Simulation summary

Measurements on unstrained SiC (3C (zinc blende), F-43m) find a highest zone-centre phonon of 797.5 cm⁻¹ (292 K, FTIR reflectance). With GGA-PBEsol, we obtain for 4H-SiC [P63mc] (+0.8% uniaxial strain along [1-100]) (remark: without LO-TO splitting) an ω_max(Γ) of 905 cm-1. Calculations on hexagonal close-packed aluminum ((0001) plane strained biaxially by -2.4%, remaining dimensions unchanged) with MEAM (force field) (remark: without LO-TO splitting) yield an ω_max(Γ) of 314 cm-1. Calculations on trigonal MoWS3Se [No. 156] (under biaxial strain of -1.6% in the (0001) plane) with GFN1-xTB (tight binding) (remark: doubtful: it relaxed to a cell whose proportions differ from the given one's by over 8%) yield an average volume per atom of 17.3 Å³ per atom. Calculations on rhombohedral AuPd [No. 166] ((0001) plane strained biaxially by +1%, remaining dimensions unchanged) with GGA-PBEsol yield an average nearest-neighbor distance of 2.826 Å, a min. Au–1NN distance of 2.826 Å and a longest Au–neighbour distance in the first coordination sphere of 2.861 Å. With GGA-PBE, we obtain for zinc-blende SiGe [No. 216] a calculated lowest direct bandgap of 1.514 eV. With r2SCAN+rVV10, we obtain for orthorhombic BiSbS3 [No. 62] (with the lattice vectors of BiSbSe3) a calculated lowest direct bandgap of 1.597 eV. Calculations on LuNiSn4 [Cmmm] with GGA-PBE yield a formation energy of -0.29 eV per atom. Calculations on monoclinic Ni4Co4Ge3Si5 [No. 6] with MACE-MPA-0 (machine-learned potential) yield an average volume per atom of 12.4 Å³ per atom. With PW91, we obtain for a 2D form of lead selenide (PbSe) an electron effective mass m* of 0.12 m0. Calculations on a 2D form of Sn3CaO4 with SCAN (remark: doubtful: it includes the strain energy of another functional's geometry) yield a formation energy of -1.69 eV per atom. Calculations on Ga2PAs [R3m] (on the lattice of In2PAs) with GGA-PBEsol (remark: without LO-TO splitting) yield an ω_max(Γ) of 264 cm-1. With PET-MAD-S 1.6 (machine-learned potential), we obtain for orthorhombic TiHf3N4 [No. 65] an average volume per atom of 11.2 Å³ per atom.